formula, space group, case, theory, volume [Å³/atom], experiment
wurtzite AlAs, P63mc, -, GFN1-xTB (tight binding), 22, AlAs (F-43m): volume = 22.67 Å³/atom (diffraction)
trigonal GaAl₂P₃, #156, uniaxial strain ε = -1.6% along [0001], r2SCAN meta-GGA, 20, -